How well do first-principles methods describe BaLa2MnS5 (I4/mcm)?

### Volume
| source | value | notes |
|---|---|---|
| PBE | 24.49 Å³/atom | calculated |
| r2SCAN | 24.7 Å³/atom | calculated |
| experiment | 24.61 Å³/atom | diffraction |
| experiment | 24.40 Å³/atom | diffraction |

### Néel temperature
| source | value | notes |
|---|---|---|
| r2SCAN | 67 K | calculated |
| experiment | 58.5 K | by magnetic susceptibility and specific heat, on a polycrystal |